[r2SCAN+rVV10] WRb₃O₃F₃ (space group R3, No. 146), substitutional nitrogen on the oxygen site, 1-in-9 replacement: computed widest gap near the Fermi level = 2.753 eV, computed gap between filled and empty levels = 1.094 eV
[rVV10] Be₂H₄BNO₃F₂ (space group R3, No. 146), substitutional tin on the boron site, 1-in-4 replacement: computed widest gap near the Fermi level = 3.595 eV, computed gap between filled and empty levels = 0.508 eV [measured: undoped Be2H4BNO3F2 (R32): optical gap 8.12 eV (UV absorption edge)]
[DFT-HSE06] beta-chromic arsenate: computed widest gap near the Fermi level = 3.849 eV, computed gap between filled and empty levels = 3.849 eV, largest spin moment on one atom = 2.575 μB
[DFT-HSE06] BGO (bismuth orthogermanate): computed widest gap near the Fermi level = 4.987 eV, computed gap between filled and empty levels = 4.987 eV [measured: band gap 4.1 eV (eulytite, 298 K, approximate value)]
[r2SCAN+D3(BJ)] stannite Cu2HgSiTe4 (space group I-42m), Zn substituting for Hg, 1 in 5: computed widest gap near the Fermi level = 0.351 eV, computed gap between filled and empty levels = 0.351 eV
[DD-RSH-CAM] ZrAg₂Rb₂Se₂Te₂ (space group C2, No. 5), neutral selenium-on-silver antisite defect (site 2 of 2), 36-atom host supercell: computed widest gap near the Fermi level = 1.454 eV, net spin moment of the cell = 1 μB, largest spin moment on one atom = 0.177 μB
[DFT-PBEsol] Sc₂KRbS₄ (space group P6̄m2, No. 187), substitutional calcium on the scandium site, 1-in-8 replacement: computed widest gap near the Fermi level = 1.516 eV, computed gap between filled and empty levels = 0.000 eV
[HISS] NiRb₂F₅ (space group P4/mmm, No. 123), neutral fluorine self-interstitial, 32-atom host supercell: computed widest gap near the Fermi level = 3.470 eV, computed gap between filled and empty levels = 0.419 eV, net spin moment of the cell = 3 μB, largest spin moment on one atom = 0.961 μB
[DFT-HSE06] SnCdAg₂S₃Se (space group Cm, No. 8), substitutional magnesium on the silver site, 1-in-8 replacement (remark: doubtful): computed widest gap near the Fermi level = 0.982 eV
[DFT-HSE06] NaCsPH (space group P3m1, No. 156): computed widest gap near the Fermi level = 1.887 eV, computed gap between filled and empty levels = 1.887 eV
[PBEsol+D3] ordered Hg₀.₄Zn₀.₆Se (space group Cm, No. 8), substitutional tellurium on the selenium site (site 2 of 5), 1-in-15 replacement: computed widest gap near the Fermi level = 0.255 eV, computed gap between filled and empty levels = 0.255 eV
[HSE06+D3(BJ)] Ga7AlTe3Se5 (space group P3m1), Br substituting for Se (site 2 of 5), 1 in 15 (remark: doubtful): computed widest gap near the Fermi level = 0.667 eV, net spin moment of the cell = 1 μB
[HISS] VNiO₄ (space group C2/c, No. 15), neutral vacancy on the oxygen sublattice (3-fold site), 36-atom host supercell: computed widest gap near the Fermi level = 1.449 eV, computed gap between filled and empty levels = 1.449 eV, net spin moment of the cell = 8 μB, largest spin moment on one atom = 1.661 μB
[DFT (LDA)] BiZnSrH (space group P3m1, No. 156): computed widest gap near the Fermi level = 0.362 eV, computed gap between filled and empty levels = 0.362 eV
[GFN1-xTB (tight binding)] B₂PAs (space group I4̄2d, No. 122): computed widest gap near the Fermi level = 1.615 eV, computed gap between filled and empty levels = 1.615 eV
[DFT (LDA)] Bi₂Si₂O₇ (space group C2/m, No. 12), substitutional germanium on the silicon site, 1-in-6 replacement: computed widest gap near the Fermi level = 2.205 eV, computed gap between filled and empty levels = 2.205 eV